DFT results

| formula | symmetry | system | theory | remark | result | experimental value |
|---|---|---|---|---|---|---|
| Pb3ZrTi2O9 | Pmm2 | -1.5% biaxial strain in the (100) plane | LDA | - | lattice constant a 3.984 Å; length of lattice vector b 11.54 Å; length of lattice vector c 4.126 Å; density 8.338 g/cm³; ⟨d_NN⟩ 2.010 Å; distance from titanium to the closest atom in its first coordination shell 1.776 Å | - |
| monoclinic Ge2CO6 | C2 | - | SevenNet-l3i5+D3(BJ) (machine-learned potential) | - | volume per atom 11.3 Å³/atom | - |
| ferroelectric lithium niobate | - | -2% uniaxial strain parallel to [11-20] | PBEsol | - | volume per atom 10.4 Å³/atom | unstrained LiNbO3 (R3c): volume 10.62 Å³/atom (300 K, diffraction) |
| C11b niobium disilicide | - | - | rSCAN | - | density of states within about 0.2 eV of the Fermi energy 0.289 states/eV per atom; Fermi-surface average of v_F 7.207 10⁵ m/s | - |
| Mo3WS8 | Imm2 | -2% biaxial strain in the (010) plane | optB88-vdW | - | strain energy per atom 13.05 meV atom⁻¹; average in-plane stress (σ_xx + σ_yy)/2 (tensile > 0) -5.845 GPa | - |
| W2MoS6 | Cm | -1.2% biaxial strain in the (001) plane | GFN1-xTB (tight binding) | - | hole effective mass (harmonic mean over directions) 0.646 m₀; strain energy per atom 2.257 meV atom⁻¹; average in-plane stress (σ_xx + σ_yy)/2 (tensile > 0) -1.841 GPa | - |
| rhombohedral ordered Ga0.5Al0.5P | R3m | - | PBE | - | compression modulus 80 GPa | - |
| LaAuCdCu | F-43m | - | PBEsol | - | lattice constant a 6.958 Å; density 10.09 g/cm³; ⟨d_NN⟩ 3.013 Å; distance from cadmium to the closest atom in its first coordination shell 3.013 Å; maximum first-shell Cd–neighbour separation r_max 3.013 Å | - |
| In4NPAs2 | R3m | -1.5% uniaxial strain along [0001] | LDA | - | volume per atom 23.5 Å³/atom | - |
| trigonal Zn4S2SeTe | P3m1 | +4.5% uniaxial strain parallel to [0001] | PBE+D3 | - | calculated min. direct gap 0.216 eV | - |
| trigonal ordered AlP0.5As0.5 | P3m1 | (0001) in-plane biaxial strain of +0.75% | PBEsol | - | low-frequency dielectric constant 11.1 | - |
| tetragonal Zn3SeTe2 | I-4m2 | - | LDA | - | CBM effective mass 0.08 m₀ | - |
| epsilon-tantalum nitride | P-62m | - | LDA | - | density of states within about 0.2 eV of the Fermi energy 0.101 states/eV per atom | - |
| LiMnF3 | R-3 | - | r²SCAN | - | net magnetization 0.00 μB/atom | - |
| GeSn2S3Se3 | - | sheet | PBE | - | hole effective mass (harmonic mean over directions) 0.354 m₀ | - |
| GeSc2Se2Te2 | - | sheet, +0.5% biaxial strain in its plane | rev-vdW-DF2 | - | density of states within about 0.2 eV of the Fermi energy 0.280 states/eV per atom; strain energy per atom 0.302 meV atom⁻¹; average in-plane stress σ_2D (+ tensile, − compressive) 0.605 N/m | - |
| rhombohedral Ga5AlN6 | R3 | +0.8% uniaxial strain parallel to [0001] | MACE-MPA-0 (machine-learned potential) | - | strain energy per atom 0.775 meV atom⁻¹; applied uniaxial stress (σ > 0 for tension) 2.692 GPa | - |
| tetragonal yttrium niobate | P-4m2 | pressurized to 6 GPa | revTPSS | doubtful | hole effective mass (harmonic mean over directions) 1.302 m₀ | - |
| rhombohedral HfTiC | R3m | (10-10) in-plane biaxial strain of +1% | optB86b-vdW | - | density of states within about 0.2 eV of the Fermi energy 0.607 states/eV per atom; Fermi-surface average of v_F 3.131 10⁵ m/s | - |
| tetragonal ordered In0.5Ga0.5Te | I4cm | - | rev-vdW-DF2 | - | density of states within about 0.2 eV of the Fermi energy 0.093 states/eV per atom; ΔE relative to P3m1 -2.30 meV atom⁻¹ | - |
| trigonal PbSi7C4Ge4 | P3m1 | - | LAK | doubtful: it includes the strain energy of another functional's geometry | formation energy per atom 0.36 eV/atom | - |
| orthorhombic LiCo5O8 | Pmna | - | PBE+U | - | formation energy per atom -1.41 eV/atom | - |
| Ni2ZnC | Fm-3m | - | PET-OMat-S (machine-learned potential) | doubtful: the cell is unstable against strain in DFT | C11 162.3 GPa; C12 182.4 GPa; C44 -246.6 GPa | - |
| wurtzite BP | P63mc | at 10 GPa | WC | - | calculated band gap E_g 0.76 eV | BP (F-43m) at ambient pressure: band gap 2.0 eV (300 K) |
| damiaoite (PtIn2) | - | - | MACE-MPA-0 (machine-learned potential) | - | volume per atom 22.7 Å³/atom | volume 21.48 Å³/atom (diffraction) |
| NbP | I41md | -2% biaxial strain in the (110) plane | PET-OMat-S (machine-learned potential) | - | strain energy per atom 17.52 meV atom⁻¹; average in-plane stress (σ_xx + σ_yy)/2 (tensile > 0) -9.062 GPa | - |
| SrCeO3 | P3m1 | -3% biaxial strain in the (0001) plane, other dimensions held | PBE | doubtful | CBM effective mass 9.03 m₀ | - |
| cubic strontium copper tungstate | Fm-3m | pressurized to 2 GPa | MACE-MPA-0 (machine-learned potential) | - | volume per atom 12.7 Å³/atom | Sr2CuWO6 (I4/m) at ambient pressure: volume 12.40 Å³/atom (diffraction) |
| HgZnS2 | P3m1 | - | GW (G0W0 from PBE) | - | calculated min. direct gap 1.089 eV | - |
| BaSrZr2O6 | Amm2 | started as Amm2 | MACE-MPA-0 (machine-learned potential) | - | volume per atom 15.1 Å³/atom | - |
| tetragonal SiSeH2 | P4/mmm | at the lattice parameters of SiTeH2 | PET-OMAD-S (machine-learned potential) | without LO-TO splitting | highest Γ-point phonon frequency 1489 cm⁻¹ | - |
| orthorhombic In5P2As2Sb | Imm2 | under biaxial strain of +3% in the (001) plane, other dimensions fixed | PET-OMAD-S+D3(BJ) (machine-learned potential) | - | strain energy per atom 18.35 meV atom⁻¹; average in-plane stress (σ_xx + σ_yy)/2 (tensile > 0) 3.360 GPa | - |